compound, symmetry, system, experimental value, theory, remark, result
Sr2ZrSnO6, I4/m, "-2.4% biaxial strain in the (100) plane, other dimensions held", -, HSE06@PBE, -, computed smallest direct gap 6.501 eV
VTe2, -, sheet, -, GGA-PBE, -, largest spin moment on one atom 1.049 μB
SiIn, Fm-3m, -, -, PET-MAD-S 1.6 (machine-learned potential), -, energy relative to the I-4m2 structure 14.56 meV/atom
Li2TaNbO6, R3, -, -, LDA, doubtful: it includes the strain energy of another functional's geometry, energy of formation -3.0 eV per atom
YScIn2N4, P2/m, -, -, PBEsol0, -, computed smallest direct gap 4.099 eV
B2 nickel monoaluminide, -, +1.5% shear strain between [110] and [001], -, MEAM (force field), -, energy relative to the unstrained cell 1.024 meV/atom; shear stress 1.839 GPa
pilsenite (Bi4Te3), -, +3% biaxial strain in the (0001) plane, unstrained Bi4Te3 (R-3m): volume = 34.22 Å³/atom (diffraction), SevenNet-0+D3(BJ) (machine-learned potential), -, volume 34 Å³ per atom
Sn3As4, P-43m, -, -, LDA, -, computed smallest direct gap 0.628 eV
ZrSi3O8, C2/m, -, -, SevenNet-0 (machine-learned potential), -, volume 9 Å³ per atom
Ni3Fe, C2/m, -0.5% biaxial strain in the (001) plane, unstrained Ni3Fe (Pm-3m): volume = 11.14 Å³/atom (diffraction), GGA-PBE, -, volume 11 Å³ per atom
Cu2NbN2Br, P-6m2, +1.5% biaxial strain in the (10-10) plane, -, LDA, -, volume 13 Å³ per atom
Eu2CdZn, P4/mmm, at 1 GPa, -, GGA-PBEsol, -, largest spin moment on one atom 6.556 μB